Simulation summary

According to r2SCAN meta-GGA, Na2CoSiO4 (Pc) has a bipolar splitting energy of 0.00 eV.

At the r2SCAN meta-GGA level, Cs2GaH4I (P4/nbm) shows a magnetic moment per atom of 0.00 μB/atom.

At the r2SCAN+U level, orthorhombic NaCaMnO$_{4}$ (sodium calcium manganese oxide) (Imma) shows a largest atom-resolved magnetic moment of 1.54 μ_B, a μ$_{0M}$ of 0.00 T and a ferromagnetic stabilization energy relative to the lowest competing magnetic order of -7 meV per magnetic atom.

At the r2SCAN meta-GGA level, hexagonal BaAlBO$_{4}$ (P6$_{3}$) shows a bulk elastic modulus of 119 GPa.

According to r2SCAN+rVV10, tetragonal NaSrTiRuO$_{6}$ (I$\bar{4}$) has a largest atom-resolved magnetic moment of 1.42 μ_B, a μ$_{0M}$ of 0.00 T and a ferromagnetic stabilization energy relative to the lowest competing magnetic order of -134 meV per magnetic atom.

At the r2SCAN+rVV10 level, orthorhombic SrHfTe$_{3}$ (strontium hafnium telluride) (Pnma) shows a theoretical density of 6.81 g/cm³, an E$_{coh}$ of 4.58 eV/atom and a density of states at the Fermi level of 0.03 per eV per atom.

According to r2SCAN meta-GGA, orthorhombic Cm$_{3}$NiPd$_{2}$ (Pnma) has a largest atom-resolved magnetic moment of 6.85 μ_B, a μ$_{0M}$ of 0.00 T, a modulus of the electron spin polarization P(E$_{F}$) of 0.0 % and a ferromagnetic stabilization energy relative to the lowest competing magnetic order of -21 meV per magnetic atom.

According to r2SCAN meta-GGA, rutile-type CrO$_{2}$ has a bulk elastic modulus of 255 GPa. Experiment gives CrO2 (P42/mnm) a bulk modulus of 235 GPa (powder, high-pressure X-ray diffraction).

According to r2SCAN+rVV10, monoclinic AgHgCl$_{4}$ (silver mercury chloride) (P2$_{1}$/c) has a current spin polarization along the optimal direction of 0.0 %, a max. AM spin splitting of 0.00 eV, an average altermagnetic (AM) splitting of opposite-spin bands of 0.000 eV and a stabilization energy of the best altermagnetic state over the best non-altermagnetic state of -2.4 meV per magnetic atom.

At the r2SCAN+rVV10 level, SrAs (P-62m) shows a magnetic moment per atom of 0.00 μB/atom.

At the optB86b-vdW level, tetragonal SbCNCl$_{6}$ (I4) shows a volume of 34.1 A^3/atom.

According to DFT (PBE), orthorhombic CsCl (cesium chloride) (Cmmm) has a theoretical density of 1.82 g/cm³, an energy relative to competing phases of 59 meV atom⁻¹ and an E$_{coh}$ of 3.02 eV/atom. In the lab, CsCl (CsCl type, Pm-3m) shows a density of 3.988 g/cm³. In the lab, CsCl (Pm-3m) shows a cohesive energy of 649 kJ/mol, or 3.36 eV per atom (enthalpy of atomization).

According to HSE06 hybrid DFT, orthorhombic K$_{2}$Pd$_{3}$S$_{4}$ (potassium palladium sulfide) (Fmmm) has a computed minimum direct band gap of 2.26 eV and a theoretical density of 4.03 g/cm³.

At the DFT (PBE) level, cubic Co$_{4}$Be$_{3}$B (cobalt beryllium boride) (Im$\bar{3}$m) shows a theoretical density of 6.83 g/cm³, an energy relative to competing phases of 11 meV atom⁻¹, an E$_{coh}$ of 5.00 eV/atom and a density of states at the Fermi level of 0.92 per eV per atom.

At the r2SCAN meta-GGA level, Mn4CoSb4 (P-6m2) shows a computed VBM–CBM gap of 0.00 eV.

At the r2SCAN meta-GGA level, Cs4BSe2I3 (P4/mmm) shows a volume of 45.6 A^3/atom.

According to the RPA on formation and cohesion (on PBEsol's orbitals), Sr2CdAs2 (Cmc21) (remark: from grey As) has an ACFDT-RPA formation energy of -1.07 eV/atom.

According to HSE06 hybrid DFT, Bi2Mn2S5 (R-3m) has a volume of 27.0 A^3/atom.

According to HSE06 hybrid DFT, orthorhombic BaY$_{2}$O$_{4}$ (barium yttrium oxide) (Cmcm) has a computed VBM–CBM gap of 4.41 eV.

According to GW (G0W0 from HSE06), tetragonal Ba$_{8}$Bi$_{4}$H$_{2}$O (I4/mmm) has a computed VBM–CBM gap of 1.45 eV.

According to DFT (PBE), trigonal Li$_{2}$V$_{5}$F$_{12}$ (lithium vanadium fluoride) (P312) has a computed VBM–CBM gap of 1.27 eV.

At the r2SCAN meta-GGA level, monoclinic EuZnH$_{4}$ (europium zinc hydride) (P2$_{1}$/m) shows a largest atom-resolved magnetic moment of 6.64 μ_B, a μ$_{0M}$ of 1.22 T and a ferromagnetic stabilization energy relative to the lowest competing magnetic order of 6 meV per magnetic atom.

At the r2SCAN+U level, monoclinic Li$_{3}$V$_{5}$O$_{8}$ (lithium vanadium oxide) (P2/m) shows a volume of 9.2 A^3/atom.

At the r2SCAN+rVV10 level, tetragonal CsNa$_{4}$Br$_{5}$ (cesium sodium bromide) (I4mm) shows a theoretical density of 3.34 g/cm³, an energy relative to competing phases of 93 meV atom⁻¹ and an E$_{coh}$ of 3.03 eV/atom.